Calculated properties

| Crystal | Space group | Functional | Remark | Calculated E_gap [eV] | lab value |
|---|---|---|---|---|---|
| orthorhombic LaBiFe2O6 | Pmn21, #31 | r2SCAN | doubtful: the gap is so narrow that the bands may be crossed or inverted | 0.06 | LaBiFe2O6 (orthorhombic perovskite, Pnma): band gap 2.17 eV (ceramic, UV-Vis-NIR diffuse reflectance) |